Computed values

formula  symmetry  system  theory  V/N [Å³ per atom]  observed
Ca$_{4}$RhZr$_{3}$V$_{8}$O$_{32}$  I$\bar{4}$2m  -  r2SCAN  12.6  -
Cu$_{2}$CdSiTe$_{2}$S$_{2}$  Fmm2  -  r²SCAN+rVV10  23.0  -
Al2Se3  Cc  -  r2SCAN  25.3  volume = 24.63 Å³/atom (diffraction)
MnPd6Sb  P4/mmm  -  r2SCAN  15.5  -
Co$_{2}$Se$_{2}$ICl  Pmm2  -  r²SCAN+rVV10  21.4  -
intermetallic MgCu$_{3}$  P6$_{3}$/mmc  -  r2SCAN  13.8  -
CuSi$_{15}$N$_{32}$  R$\bar{3}$  -  PBE0  7.3  -
intermetallic Ir$_{2}$Sn$_{3}$  P6$_{3}$/mmc  -  PBEsol  20.4  -
monoclinic BaIrO3  C2/m  -  r2SCAN  14.0  BaIrO3 (Pm-3m): volume = 13.79 Å³/atom (diffraction)
CuNb$_{4}$Se$_{8}$ (copper niobium selenide)  P6$_{3}$/mmc  -  r²SCAN+rVV10  20.4  -
zinc-blende ZnO  -  -  r2SCAN  11.8  ZnO (P63mc): volume = 11.80 Å³/atom (diffraction)
ScInTe$_{3}$ (scandium indium telluride)  Cmc2$_{1}$  -  HSE06+D3  30.9  -
TaV$_{15}$Si$_{8}$O$_{56}$  R3  -  r2SCAN  13.6  -
K2S  P63/mmc  -  r²SCAN+rVV10  27.6  K2S (Fm-3m): volume = 33.65 Å³/atom (diffraction)
β-FeMoO4  C2/m  -  r²SCAN+U  13.8  -
Bi14Te13S8  R3  -  HSE06+D3  29.4  -
quadruple perovskite CaPd$_{3}$V$_{4}$O$_{12}$  -  -  r2SCAN  10.1  volume = 10.14 Å³/atom (300 K, diffraction)
Ga$_{4}$SnSb$_{2}$Te  I$\bar{4}$  -  r²SCAN+rVV10  29.0  -
ThRu$_{2}$P$_{2}$ (thorium ruthenium phosphide)  Pnma  -  r2SCAN  16.4  -
intermetallic SrPdCu  Imma  -  r2SCAN  19.4  -
h-BN-type MgO  -  -  r²SCAN+rVV10  10.9  MgO (Fm-3m): volume = 9.34 Å³/atom (diffraction)
intermetallic Dy$_{3}$Al  P6$_{3}$/mmc  -  r2SCAN  26.3  -
Zr$_{5}$Ti$_{7}$O$_{24}$ (zirconium titanium oxide)  Pc  -  r2SCAN  10.7  -
InVO$_{4}$ (indium vanadium oxide)  P$\bar{1}$  no spin  r²SCAN+rVV10  10.9  InVO4 (Cmcm): volume = 13.53 Å³/atom (diffraction)